{"compound": "Zr10In3Sn3", "space_group": "P-62m, hexagonal", "method": "r²SCAN+rVV10", "magnetic moment [μB per atom]": 0.00}
{"compound": "CdP2", "space_group": "Pna21", "method": "DFT (r2SCAN)", "r2SCAN-calculated ε_inf": 8.76, "lab value": "CdP2 (tetragonal): electronic permittivity = 8.1 (single crystal, in the basal plane, 300 K, infrared reflectivity oscillator fit)"}
{"compound": "LiTc3As2", "space_group": "C2/m, monoclinic", "method": "DFT (r2SCAN)", "B0 [GPa]": 64}
{"compound": "Sr2AuSb", "space_group": "Fm-3m, cubic", "method": "DFT (r2SCAN)", "crystal density [g/cm³]": 6.69, "energy above the lowest-energy combination of other phases [meV per atom]": 18, "cohesive energy [eV per atom]": 3.46}
{"compound": "Ti5O", "space_group": "C2/c, monoclinic", "method": "DFT (r2SCAN)", "surface energy of the most stable facet and termination [J/m^2]": 2.07, "work function Φ for the most stable facet and termination [eV]": 3.80}
{"compound": "LuRh3B", "space_group": "Pm-3m, cubic", "system": "H(i)", "method": "DFT (r2SCAN)", "binding energy (BE) of one additional H atom [eV]": 0.14, "ΔV on adding one H atom [Å³]": 2.0}
{"compound": "LiAlTe2", "space_group": "I-42d, tetragonal", "method": "r²SCAN+rVV10", "crystal density [g/cm³]": 4.03, "cohesive energy [eV per atom]": 3.41}
{"compound": "Sr15Cu8InIr8O48", "space_group": "P1", "method": "r²SCAN+U", "remark": "the magnetic order is undecided", "largest local moment [μ_B]": 1.13, "magnetization [T]": 0.00, "abs((N_↑ − N_↓)/(N_↑ + N_↓)) at EF [%]": 0.00, "magnetic energy difference ΔE = E_other − EFM (lowest-energy other order) [meV per magnetic atom]": -12}
{"compound": "Pt9Ag17Al", "space_group": "R3m, rhombohedral", "method": "DFT (r2SCAN)", "shear modulus μ [GPa]": 46, "elastic modulus (E) [GPa]": 125}
{"compound": "Y5Pd2Te2", "space_group": "Cmcm, orthorhombic", "method": "DFT (r2SCAN)", "shear modulus μ [GPa]": 27, "elastic modulus (E) [GPa]": 70}
{"compound": "Mn3Fe2Ge3", "space_group": "P63/mcm, hexagonal", "system": "(0001) surface", "method": "DFT (r2SCAN)", "adsorption energy of COOH calculated with the r²SCAN functional [eV]": -1.13, "adsorption energy of HCOO calculated with the r²SCAN functional [eV]": -2.32, "E_ads(COOH) − E_ads(HCOO) (r2SCAN) [eV]": 1.192}
{"compound": "Hf4Fe3Cu", "space_group": "P4/mmm, tetragonal", "method": "DFT (r2SCAN)", "remark": "the magnetic order is undecided", "magnetic moment [μB per atom]": 0.07}
{"compound": "HfTiNbC3", "space_group": "Imm2, orthorhombic", "system": "(010) surface", "method": "DFT (r2SCAN)", "surface energy per unit area [J/m^2]": 1.63}
{"compound": "Pt2Ga2Al", "space_group": "P-3m1, trigonal", "system": "pair: Al Ga", "method": "a learned potential", "lowest two-atom swap energy from a machine-learned potential (MLIP-relaxed cells, no DFT relaxation) [eV]": 0.02, "energy above the parent crystal of the most favorable other chemical ordering, from a machine-learning interatomic potential in cells optimized by it and not by DFT (smallest cells, or any if clearly below the parent) [meV per atom]": 8}
{"compound": "WMnP2", "space_group": "P21/m", "system": "(101) surface, slab: large", "method": "RPBE", "ΔE_H (RPBE) [eV]": -0.14, "ΔE_Cl (RPBE) [eV]": -0.55, "RPBE adsorption energy difference E_ads(H) − E_ads(Cl) [eV]": 0.41}
{"compound": "Sr2Ta5O9", "space_group": "P4/mmm, tetragonal", "method": "DFT (r2SCAN)", "calculated energy gap [eV]": 0.00}
{"compound": "rock-salt InAs", "space_group": "Fm-3m", "system": "(110) surface", "method": "DFT (r2SCAN)", "work function φ [eV]": 4.51, "lab value": "InAs (F-43m): work function = 4.9 eV (single crystal, (110) face, n-type)"}
{"compound": "MoMnB2", "space_group": "Amm2", "method": "DFT (r2SCAN)", "shear modulus μ [GPa]": 191, "elastic modulus (E) [GPa]": 460}
{"compound": "Ti9O2N4", "space_group": "P-3c1", "method": "DFT (r2SCAN)", "surface energy of the most stable facet and termination [J/m^2]": 2.05, "work function Φ for the most stable facet and termination [eV]": 3.48}
{"compound": "Lu2Si2O7", "space_group": "P43212, tetragonal", "method": "DFT (r2SCAN)", "shear modulus μ [GPa]": 82, "elastic modulus (E) [GPa]": 212, "lab value": "Lu2Si2O7 (C2/m): Young's modulus = 178 GPa"}
{"compound": "Sc3AlO6", "space_group": "R-3, rhombohedral", "method": "r²SCAN+rVV10", "B0 [GPa]": 197}
{"compound": "CuZn2GaS4", "space_group": "I-42m, tetragonal", "method": "r²SCAN, without spin-orbit coupling, over all directions", "electron effective mass m* [m0]": 0.20}
{"compound": "MgWRu2", "space_group": "Fm-3m", "system": "(110) surface", "method": "DFT (r2SCAN)", "work function φ [eV]": 4.48}
{"compound": "Zr5Bi", "space_group": "Cmmm, orthorhombic", "method": "DFT (r2SCAN)", "cell volume per atom [Å³/atom]": 23.3}